DFT results

As4 B3 Bi2 Ga3 (space group P3m1) (+4.5% uniaxial strain along [11-20]) was studied in r²SCAN, where its energy difference ΔE with respect to the unstrained lattice equals 15.97 meV atom⁻¹ and its σ (uniaxial, tension positive) equals 5.465 GPa.
Pb7 S1 Se4 Te2 (space group R-3m) was studied in r²SCAN (remark: doubtful), where its harmonic mean of the directional hole effective masses equals 0.143 m_e.
Al1 Ge1 Hf1 (space group Cmcm) (+1.5% biaxial strain in the (001) plane, other dimensions held) was studied in vdW-DF-C09, where its calculated bandgap equals 0.00 eV.
S3 Zr1 (space group Cmcm) (+1% uniaxial strain along [001]) was studied in r2SCAN+D3(BJ), where its calculated bandgap equals 1.29 eV. When unstrained S3 Zr1 (P21/m) is measured, the band gap is 1.91 eV.
anosovite-type Ta3N5 (-3% uniaxial strain along [100]) was studied in r²SCAN (remark: doubtful), where its harmonic mean of the directional hole effective masses equals 0.529 m_e.
Cu4 Ir1 Mo1 (space group F-43m) was studied in HSE06, where its calculated bandgap equals 0.00 eV.
Within PET-MAD-S 1.6 (machine-learned potential), ordered ZnS0.25Se0.5Te0.25 (space group I-42m) is found to have a lowest optical phonon frequency at Γ (imaginary shown as negative) of 71.72 1/cm.
C2 Sn1 Ta4 Zn1 (space group P-6m2) was studied in RPA@r2SCAN, where its formation energy equals -0.43 eV/atom.
Within r²SCAN, Co2Ni2GeSi (space group P4mm) (remark: doubtful) is found to have a formation energy of -0.17 eV/atom.
Nb6Co7 μ phase was studied in r²SCAN, where its atomic volume equals 13.9 A^3/atom.
Within HSE06+BSE, InVO4 (space group Cmcm) (at 15 GPa) is found to have a binding energy of the lowest zero-momentum exciton of 1.051 eV, a lowest optically allowed excitonic transition energy of 3.082 eV and a RI at 589 nm (incl. excitons) of 2.311.
Within SevenNet-0 (machine-learned potential), Ca1 O6 P1 Pd1 (space group P312) is found to have a stiffness matrix element C44 of 33.39 GPa, a polycrystalline Poisson's ratio ν (Hill average) of 0.336, a longitudinal wave velocity of the polycrystalline aggregate of 6.278 km s⁻¹, a shear sound speed (polycrystalline) of 3.123 km s⁻¹ and an elastic Debye temperature θD of 457.3 K.
SrPdO3 (space group P63/mmc) was studied in DD-r2SCANH, where its calculated minimum direct band gap equals 3.912 eV.
Within HSE06, Ag1 B1 Pt1 (space group P-3m1) is found to have a calculated bandgap of 0.00 eV.
ordered Sn0.375Ge0.625Te (space group Cm) was studied in PET-MAD-S 1.6 (machine-learned potential), where its atomic volume equals 29.9 A^3/atom.
Within PBEsol, Y3InS6 (space group Cmc21) (-2.25% uniaxial strain along [100]) is found to have an energy difference ΔE with respect to the unstrained lattice of 4.371 meV atom⁻¹ and a σ (uniaxial, tension positive) of -2.699 GPa.
ordered PbS0.25Se0.5Te0.25 (space group P2/m) (at 1.5 GPa) was studied in PBEsol, where its calculated bandgap equals 0.00 eV.
Cu2 K1 P1 Se4 (space group I222) was studied in PBEsol (remark: without LO-TO splitting), where its maximum zone-center phonon frequency (no LO-TO splitting) equals 407 1/cm.
Within rVV10, α-As (at 2 GPa) is found to have an atomic volume of 22.6 A^3/atom. In the lab, As (R-3m) at ambient pressure shows a volume of 21.53 Å³/atom (diffraction).
Al1 N1 Se2 Zn2 (space group Cmc21) was studied in WC, where its electron effective mass equals 0.15 m_e.
Within r²SCAN, Ca1 O8 P2 Si1 (space group C2/c) (-3.6% uniaxial strain along [001], other dimensions held) is found to have a calculated bandgap of 6.71 eV.
Within r²SCAN, Au6ZnGa (space group Cmmm) is found to have a calculated bandgap of 0.00 eV.
Within rev-vdW-DF2, C1 Cu1 N1 O1 (space group R-3) is found to have an electron effective mass of 2.09 m_e.
Ag2CdSiS2Se2 (space group C2) (-1.6% uniaxial strain along [010]) was studied in HSE06, where its atomic volume equals 24.0 A^3/atom.